Computed values

Sc₃ZnAl₃Ge₂ (space group P31m, #157) was studied in r2SCAN, where its a-axis lattice constant equals 6.802 Å and its lattice parameter c equals 3.943 Å.
RbKTeF₆ (space group P3, #143) was studied in r2SCAN, where its a-axis lattice constant equals 6.436 Å and its lattice parameter c equals 4.177 Å.
Chlorine on the boron site in Pt₂B (space group P6₃/mmc, #194) (1 in 8) was studied in r2SCAN, where its a-axis lattice constant equals 3.031 Å, its lattice parameter c equals 10.12 Å, its average nearest-neighbor distance at the 6-coordinate dopant site equals 2.408 Å and its relative change in mean atomic volume equals 4.986 %.
P substituting for As in Cu3AsS4 (space group I-42m) (1 in 4) was studied in r2SCAN, where its a-axis lattice constant equals 5.244 Å, its lattice parameter c equals 10.41 Å, its average nearest-neighbor distance at the 4-coordinate dopant site equals 2.105 Å and its relative change in mean atomic volume equals -1.280 %.
Within r2SCAN+D3(BJ), ZrVI₆ (space group P-31m, #162) (remark: not the ground state) is found to have an a-axis lattice constant of 7.213 Å and a lattice parameter c of 6.745 Å.
Lutetium on the lanthanum site (site 4 of 4) in Ba₃La₄O₉ (space group R3, #146) (1 in 8) was studied in HSE06, where its a-axis lattice constant equals 6.298 Å, its lattice parameter c equals 26.79 Å, its average nearest-neighbor distance at the 6-coordinate dopant site equals 2.252 Å and its relative change in mean atomic volume equals -2.401 %.
Hafnium on the tantalum site in TaVRh₆ (space group P4/mmm, #123) (1 in 4) was studied in r2SCAN, where its a-axis lattice constant equals 5.420 Å, its lattice parameter c equals 3.817 Å, its average nearest-neighbor distance at the 12-coordinate dopant site equals 2.755 Å and its relative change in mean atomic volume equals 0.498 %.
NbNi2 (space group P63/mmc) was studied in r2SCAN, where its a-axis lattice constant equals 4.762 Å and its lattice parameter c equals 7.751 Å.
Within r2SCAN, I substituting for Cl in Fr2PtCl6 (space group Fm-3m) (1 in 24) is found to have an a-axis lattice constant of 10.55 Å, a mean shortest interatomic distance from the doping site of 2.642 Å and a relative change in mean atomic volume of 1.833 %.
Within r2SCAN, Ge substituting for Si (site 2 of 2) in BaSi2 (space group R-3m) (1 in 16) is found to have an a-axis lattice constant of 4.034 Å, a lattice parameter c of 34.01 Å, an average nearest-neighbor distance at the 3-coordinate dopant site of 2.486 Å and a relative change in mean atomic volume of 0.583 %.
Within r2SCAN, Au substituting for Pt (6-fold site) in La3Pt4Ga4 (space group C2/m) (1 in 12) is found to have an a-axis lattice constant of 8.473 Å, a b-axis lattice constant of 14.54 Å, a lattice parameter c of 4.245 Å, an average nearest-neighbor distance at the 6-coordinate dopant site of 2.729 Å and a relative change in mean atomic volume of 0.549 %.
Rubidium on the barium site (5-fold site) in Ba₃WO₆ (space group C2/m, #12) (1 in 12) was studied in r2SCAN, where its a-axis lattice constant equals 10.57 Å, its b-axis lattice constant equals 6.125 Å, its lattice parameter c equals 6.328 Å, its average nearest-neighbor distance at the 5-coordinate dopant site equals 2.915 Å and its relative change in mean atomic volume equals 0.584 %.
Al substituting for Zn (site 1 of 3) in Mg3La2Zn3 (space group R3m) (1 in 12) was studied in r2SCAN, where its a-axis lattice constant equals 5.073 Å, its lattice parameter c equals 24.84 Å, its average nearest-neighbor distance at the 8-coordinate dopant site equals 3.069 Å and its relative change in mean atomic volume equals 0.309 %.
Measurements on RhAl (Pm-3m) find a = 2.99 Å (CsCl type). Within PBEsol, CsCl-type RhAl is found to have an a-axis lattice constant of 2.972 Å.
Within rVV10, MoVS₃Te (space group P3m1, #156) is found to have an a-axis lattice constant of 3.314 Å and a lattice parameter c of 25.26 Å.
Within r2SCAN, aluminum on the germanium site (9-fold site) in CuCo₂Ge₂ (space group P2/c, #13) (1 in 12) is found to have an a-axis lattice constant of 3.816 Å, a b-axis lattice constant of 6.641 Å, a lattice parameter c of 4.960 Å, an average nearest-neighbor distance at the 9-coordinate dopant site of 2.520 Å and a relative change in mean atomic volume of -0.118 %.
Bi substituting for S (next to 6 Mg) in Mg6CdZnS8 (space group P4/mmm) (1 in 16) was studied in r2SCAN, where its a-axis lattice constant equals 5.303 Å, its lattice parameter c equals 10.58 Å, its average nearest-neighbor distance at the 6-coordinate dopant site equals 2.809 Å and its relative change in mean atomic volume equals 4.209 %.
Within r2SCAN, cadmium on the manganese site in CsMnTe₂ (space group P-1, #2) (1 in 8) is found to have an a-axis lattice constant of 3.999 Å, a b-axis lattice constant of 7.334 Å, a lattice parameter c of 10.70 Å, an average nearest-neighbor distance at the 5-coordinate dopant site of 2.919 Å and a relative change in mean atomic volume of 1.123 %.
BiO₂ (space group P-1, #2) was studied in r2SCAN, where its a-axis lattice constant equals 5.164 Å, its b-axis lattice constant equals 5.605 Å and its lattice parameter c equals 6.726 Å.
Fe₆SiGe₂ (space group P-62m, #189) was studied in PBEsol, where its a-axis lattice constant equals 6.445 Å, its lattice parameter c equals 2.930 Å, its ρ_calc equals 8.008 g/cm³, its average nearest-neighbor distance ⟨d_NN⟩ equals 2.357 Å and its min. internuclear distance equals 2.273 Å.
MgNb₂S₄ (space group Pnnm, #58) was studied in r2SCAN, where its a-axis lattice constant equals 5.803 Å, its b-axis lattice constant equals 12.90 Å, its lattice parameter c equals 3.386 Å, its ρ_calc equals 4.435 g/cm³, its average nearest-neighbor distance ⟨d_NN⟩ equals 2.488 Å and its min. internuclear distance equals 2.482 Å.
Pt₅Au₄ (space group I4/mmm, #139) was studied in r2SCAN, where its a-axis lattice constant equals 8.577 Å, its lattice parameter c equals 3.967 Å, its ρ_calc equals 20.07 g/cm³, its average nearest-neighbor distance ⟨d_NN⟩ equals 2.819 Å and its min. internuclear distance equals 2.819 Å.
tavorite VPO₄F was studied in r2SCAN, where its a-axis lattice constant equals 7.171 Å, its b-axis lattice constant equals 7.166 Å and its lattice parameter c equals 7.148 Å.
Within r2SCAN, bismuth on the sulfur site (3-fold site) in a sheet of Sc₂S₃ (1 in 21) is found to have an a-axis lattice constant of 3.738 Å, a vertical height h between the lowest and highest atoms of 6.606 Å, an average nearest-neighbor distance at the 3-coordinate dopant site of 2.987 Å and a change in the in-plane area per atom of 0.175 %.
Within r2SCAN, O substituting for P (site 4 of 5) in Ga5AlP5As (space group P1) (1 in 10) is found to have an a-axis lattice constant of 3.820 Å, a b-axis lattice constant of 6.874 Å, a lattice parameter c of 10.07 Å, an average nearest-neighbor distance at the 4-coordinate dopant site of 2.220 Å and a relative change in mean atomic volume of -2.106 %.
Within r2SCAN+rVV10, arsenic on the selenium site (next to 1 Li and 3 Zn) in LiTlZnSe₂ (space group P3m1, #156) (1 in 12) is found to have an a-axis lattice constant of 4.147 Å, a lattice parameter c of 7.753 Å, an average nearest-neighbor distance at the 4-coordinate dopant site of 2.517 Å and a relative change in mean atomic volume of -1.496 %.
Within r2SCAN, Ti₅S₄ (space group I4/m, #87) is found to have an a-axis lattice constant of 9.381 Å, a lattice parameter c of 3.364 Å, a ρ_calc of 4.123 g/cm³, an average nearest-neighbor distance ⟨d_NN⟩ of 2.473 Å and a min. internuclear distance of 2.465 Å.
Tungsten on the platinum site in A15 Nb₃Pt (space group Pm-3n, #223) (1 in 8) was studied in r2SCAN, where its a-axis lattice constant equals 5.178 Å, its average nearest-neighbor distance at the 12-coordinate dopant site equals 2.878 Å and its relative change in mean atomic volume equals 0.385 %.
Within HSE06, Ba₄GeBr₄ (space group C2/m, #12) is found to have an a-axis lattice constant of 16.30 Å, a b-axis lattice constant of 4.845 Å, a lattice parameter c of 11.81 Å, a ρ_calc of 3.906 g/cm³, an average nearest-neighbor distance ⟨d_NN⟩ of 3.275 Å and a cell angle beta (conventional cell) of 120.8 deg.
Experiment gives MnRhSb (F-43m) a = 6.145 Å (diffraction). Within PBEsol, MnRhSb (space group F-43m) is found to have an a-axis lattice constant of 6.005 Å, a ρ_calc of 8.576 g/cm³, an average nearest-neighbor distance ⟨d_NN⟩ of 2.600 Å and an average distance between Rh and its 8 nearest neighbours of 2.600 Å.
Indium on the aluminum site in WFe₂Al (space group P4/mmm, #123) (1 in 8) was studied in PBEsol (remark: doubtful: the cells may be in different spin or electronic states, so their differences needn't come from the stated change), where its a-axis lattice constant equals 2.936 Å, its lattice parameter c equals 5.776 Å, its average nearest-neighbor distance at the 8-coordinate dopant site equals 2.606 Å and its relative change in mean atomic volume equals 2.894 %.
Within r2SCAN, VSiC₂ (space group P3m1, #156) is found to have an a-axis lattice constant of 3.112 Å and a lattice parameter c of 15.60 Å.